We ran revTPSS on B2 TiCo in Pm-3m and found that its spin moment of Ti is 0.06 μB and its spin moment of Co is 1.04 μB.

In the lab, Na2SO4 (Fddd) shows a static permittivity of 7.9 (298 K). We ran r2SCAN+D4 on sodium sulphate-V and found that its static dielectric constant is 5.2.

In the lab, PbWO4 (I41/a) shows an optical gap of 3.8 eV (Urbach fit of room-temperature absorption edge). When scheelite-type PbWO4 in I41/a (on the r2SCAN structure) is calculated with CAM-B3LYP, the computed band gap is 7.35 eV.

Experiment gives CuI (F-43m) a longitudinal speed of sound of 2.797 km/s (zincblende, single crystal, 300 K, Hill average of single-crystal constants, ultrasonic pulse) and a Debye temperature of 165 K (from elastic constants, from the elastic constants measured by Hanson et al.). When zinc-blende copper iodide is calculated with r2SCAN+D4, the longitudinal speed of sound is 3.38 km/s, the transverse speed of sound is 1.64 km/s and the Debye temperature is 181 K.

Measurements on SrMgSnSe4 (orthorhombic) find a band gap of 1.8 eV. We ran HSE06, corrected for spin-orbit coupling on orthorhombic SrMgSnSe$_4$ in Fdd2 and found that its computed band gap is 2.76 eV.

As measured, BaIn2O4 (P21/c) has a volume of 14.68 Å³/atom (diffraction). When monoclinic BaIn$_2$O$_4$ in P2$_1$/c is calculated with vdW-DF3-opt2, the volume is 14.9 Å³ per atom.

When smithsonite (ZnCO3) in R-3c is calculated with vdW-DF3-opt2, the isotropic shear modulus is 54.9 GPa, the isotropic Young's modulus is 144 GPa, the isotropic Poisson's ratio is 0.312, the elastic constant C11 is 252 GPa, the elastic constant C12 is 112 GPa and the elastic constant C13 is 79.0 GPa.

Measurements on Cu2MgSiS4 (Pmn21) find a = 7.563, b = 6.448, c = 6.179 Å (single crystal, single-crystal X-ray diffraction, on the paper's own axes). When Cu2MgSiS4 in Pmn21 is calculated with vdW-DF-cx, the lattice constant a is 7.548 Å, the lattice constant b is 6.379 Å and the lattice constant c is 6.165 Å.

When 1T-titanium diselenide in P-3m1 is calculated with revTPSS, Reuss's bound, as under hydrostatic pressure, the bulk modulus is 19 GPa.

Measurements on CaF2 (Fm-3m) find a zone-centre LO phonon of 479 cm⁻¹. We ran revPBE+D3 on cubic calcium fluoride and found that its highest phonon at Γ with LO-TO splitting is 454 cm⁻¹ and its LO phonon at Γ is 454 cm⁻¹.

Measurements on PbBr2 (Pnma) find a volume of 30.32 Å³/atom (diffraction). When cotunnite-type lead(II) bromide is calculated with PET-MAD (a learned potential that was trained on r2SCAN), at its own relaxed structure and not DFT's, the volume is 31.6 Å³ per atom.

In the lab, InSb (F-43m) shows a band gap of 0.17 eV (zincblende, 300 K). When indium antimonide (on the r2SCAN+rVV10 structure) is calculated with LAK, the computed band gap is 0.35 eV.

Experiment gives SeO2 (P42/mbc) a = 8.335, c = 5.06 Å (173 K, diffraction). When α-selenium dioxide is calculated with DFT (PBE), the lattice constant a is 8.785 Å and the lattice constant c is 5.208 Å.

Experimentally, Ba2SiO4 (Pnma) has a = 7.513, b = 5.772, c = 10.225 Å (diffraction, on the paper's own axes). We ran DFT (PBEsol) on orthorhombic barium orthosilicate and found that its lattice constant a is 7.461 Å, its lattice constant b is 5.755 Å and its lattice constant c is 10.202 Å.

When monoclinic potassium lead chloride in P2$_1$/c is calculated with SCAN (remark: it relaxed far from the starting structure), the bulk modulus is 25 GPa.

When tetragonal CeCoIn$_5$ in P4/mmm is calculated with PBE+D3, the elastic constant C33 is 136 GPa, the elastic constant C44 is 41.8 GPa and the elastic constant C66 is 50.1 GPa.

Measurements on RbCuZrSe3 (Cmcm) find a = 3.895 Å (single crystal, 293 K, single-crystal X-ray diffraction, on the paper's own axes). When RbCuZrSe3 in Cmcm is calculated with DFT (PBE), the lattice constant a is 3.932 Å, the lattice constant b is 15.603 Å and the lattice constant c is 10.248 Å.

As measured, ErCl3 (C2/m) has a formation enthalpy of -2.588 eV/atom (298 K). We ran PET-OMat (a learned potential that was trained on PBE), at its own relaxed structure and not DFT's on monoclinic erbium chloride in C2/m and found that its formation energy is -2.29 eV per atom.

Experiment gives TiRu (Pm-3m) a formation enthalpy of -154 kJ/mol, or -0.7981 eV/atom (calorimetry). We ran AM05 on CsCl-type TiRu and found that its formation energy is -0.73 eV per atom.

Experiment gives Ba5Ta4O15 (P-3m1) an optical gap of 3.97 eV (hexagonal layered perovskite, powder, 298 K, UV-vis diffuse reflectance). We ran r2SCANh on Ba5Ta4O15 in P-3m1 and found that its computed band gap is 4.45 eV.

We ran DFT (PBEsol) on CrB in Cmcm and found that its magnetic moment is 0.00 μB per atom.

We ran r2SCAN0 on defect chalcopyrite mercury gallium selenide in I-4 and found that its volume is 25.8 Å³ per atom.

As measured, Lu2O3 (Ia-3) has a volume of 14.04 Å³/atom (diffraction). We ran HSEsol on cubic lutetia and found that its volume is 13.7 Å³ per atom.

We ran optB86b-vdW on Ta$_2$AlC MAX phase in P6$_3$/mmc and found that its volume is 14.3 Å³ per atom.

Experiment gives CaI2 (P-3m1) a band gap of 6.0 eV. We ran r2SCAN+rVV10 with independent particles and HSE06's gap, where absorption reaches 1 per μm on trigonal calcium iodide in P-3m1 (on the r2SCAN+rVV10 structure) (remark: by direct transitions alone, 0.65 eV above the indirect gap) and found that its computed optical gap is 5.21 eV.

When α-bismuth triborate in C2 is calculated with LAK, the formation energy is -2.28 eV per atom.

When chalcopyrite TlCuSe$_2$ is calculated with HSE06, corrected for spin-orbit coupling, the computed band gap is 0.00 eV.

As measured, Li2ZrF6 (P-31m) has a volume of 11.12 Å³/atom (diffraction). We ran r2SCAN+D3 on trigonal lithium hexafluorozirconate and found that its volume is 10.8 Å³ per atom.

We ran RPBE on monoclinic potassium triborate in P2$_1$/c and found that its volume is 13.4 Å³ per atom.

As measured, BiTeCl (P63mc) has a = 4.241 Å. We ran revTPSS on BiTeCl in P63mc and found that its lattice constant a is 4.251 Å and its lattice constant c is 14.245 Å.

Experiment gives EuVO4 (I41/amd) a = 7.19, c = 6.33 Å (ZrSiO4 type). We ran vdW-DF-cx on zircon-type europium orthovanadate and found that its lattice constant a is 7.254 Å and its lattice constant c is 6.361 Å.

When Fe4N (P-43m) is measured, the volume is 10.89 Å³/atom (diffraction). We ran OFR2 on γ′-tetrairon nitride in Pm-3m and found that its volume is 10.7 Å³ per atom.